tetragonal PdPtFeTa in No. 119, biaxial ε_∥ = -1%, (001) plane | PET-OMat-S (machine-learned potential) (remark: without LO-TO splitting) | top optical phonon: 186 cm-1
orthorhombic MgPb3S4 in No. 38 | GGA-PBEsol (remark: without LO-TO splitting) | top optical phonon: 299 cm-1
wurtzite aluminum nitride in No. 186 | PET-OMAD-S (machine-learned potential) (remark: without LO-TO splitting) | top optical phonon: 712 cm-1; vs lab value: AlN (F-43m): highest zone-centre phonon = 646 cm⁻¹ (film, infrared spectroscopic ellipsometry)
triclinic CuGeF6 in No. 2 | HSE06 hybrid DFT (remark: without LO-TO splitting) | top optical phonon: 674 cm-1